Calculated properties

KIr₂Ge₂ [#139] / r2SCAN / V/N 19.7 Å³ per atom
Y₃Cu₄Si₄ [#71] / r2SCAN / V/N 16.7 Å³ per atom
pyrochlore Cd₂Ta₂O₇ / HSE06 / V/N 12.8 Å³ per atom; vs measured: volume = 12.71 Å³/atom (diffraction)
FeCl₃ [#167] / r2SCANh / V/N 21.5 Å³ per atom; vs measured: FeCl3 (R-3): volume = 23.04 Å³/atom (diffraction)
U7N6Te4 [I4/mmm] / PBE / V/N 20.0 Å³ per atom
AgCu₂VSe₄ [#111] / r2SCAN+rVV10 / V/N 23.2 Å³ per atom
CuMnF₄ [#12] / r2SCAN+rVV10 / V/N 12.0 Å³ per atom
Y₂Mg₇S₁₀ [#8] / HSE06 / V/N 19.8 Å³ per atom
hexagonal BaCoO₃ / r2SCAN+U / V/N 13.2 Å³ per atom; vs measured: BaCoO3 (P-6m2): volume = 13.11 Å³/atom (diffraction)
TlVCl₃ [#194] / HSE06 / V/N 26.3 Å³ per atom
TaRu₃ [#194] / PBE / V/N 14.8 Å³ per atom
BaAgBi [#194] / r2SCAN+rVV10 / V/N 32.7 Å³ per atom; vs measured: volume = 32.17 Å³/atom (293 K, diffraction)
ZrOS [P3m1] / HSE06+D3 / V/N 16.1 Å³ per atom; vs measured: ZrOS (P213): volume = 15.40 Å³/atom (diffraction)
Os4Be2Si3 [Cmmm] / LDA / V/N 11.6 Å³ per atom
Lu₂AgNbO₆ [#58] / r2SCAN / V/N 13.4 Å³ per atom
HgAu₂S₂ [#19] / r2SCAN+rVV10 / V/N 22.8 Å³ per atom